Simulation summary

## HfZr5N6 (#12)
PET-MAD-S 1.6 (machine-learned potential) results
formation energy: -1.97 eV/atom

## Ga2PAs (#156), P3m1 site ordering, fraction of unlike pairs = 33%
PET-OMat-S+D3(BJ) (machine-learned potential) results
formation energy: -0.34 eV/atom

## Sb4S3Te3 (#12)
PET-OMAD-S (machine-learned potential) results
remark: doubtful: it includes the strain energy of another functional's geometry
formation energy: -0.15 eV/atom

## La-123 (Ba2LaCu3O7) (#47)
optB88-vdW results
remark: doubtful: it includes the strain energy of another functional's geometry
formation energy: -2.09 eV/atom

## TiTaSe2Te2 (#187)
GGA-PBE results
remark: doubtful: it includes the strain energy of another functional's geometry
formation energy: -0.73 eV/atom

## CaNi5 (#191)
PET-OMat-S (machine-learned potential) results
formation energy: -0.11 eV/atom

## Pd2AuIn (#225)
PET-MAD-S 1.6 (machine-learned potential) results
formation energy: -0.45 eV/atom

## tungsten triselenide (WSe3) (#129)
PBE+D3(BJ) results
formation energy: 0.28 eV/atom

## GeSi7 (Pm)
r²SCAN results
formation energy: 0.02 eV/atom

## GeSi3O8 (#71)
MACE-MPA-0+D3(BJ) (machine-learned potential) results
formation energy: -2.64 eV/atom

## Hf3InN4 (Pm-3m)
GGA-PBE results
formation energy: -1.21 eV/atom

## NbCr3C4 (Pmmm)
PET-OMat-S (machine-learned potential) results
formation energy: 0.04 eV/atom

## InPS4 (#82)
GGA-PBE results
formation energy: -0.38 eV/atom

## tetradymite-type Bi2SeTe2 (#166)
r2SCAN+D3(BJ) results
formation energy: -0.34 eV/atom
experiment: formation enthalpy = -101.6 kJ/mol (powder, 298 K, EMF of concentration cells)

## TaTiC2 (#123)
DFT-LDA results
formation energy: -0.87 eV/atom

## Hg3SeTe2 (P-3m1)
GGA-PBEsol results
formation energy: -0.07 eV/atom

## Ga3ScO6 (#146)
PW91 results
remark: doubtful: it includes the strain energy of another functional's geometry
formation energy: -2.26 eV/atom

## NdCo9Si4 (#140)
GGA-PBE results
formation energy: -0.48 eV/atom

## SrCaZr2O6 (#123)
PW91 results
remark: doubtful: it includes the strain energy of another functional's geometry
formation energy: -3.30 eV/atom

## magnesium silicon nitride (MgSiN2) (#166)
DFT-LDA results
formation energy: -1.32 eV/atom

## WTaCSi (#160)
r2SCAN+rVV10 results
remark: doubtful: it includes the strain energy of another functional's geometry
formation energy: -0.11 eV/atom

## In4GaAlSb6 (Cm)
GGA-PBEsol results
formation energy: -0.07 eV/atom

## Ta2Si3C3Sn2 (R3m)
TPSS results
remark: doubtful: it includes the strain energy of another functional's geometry
formation energy: 0.32 eV/atom

## Na3Ag3O2I2 (#115)
MACE-MPA-0 (machine-learned potential) results
formation energy: -0.83 eV/atom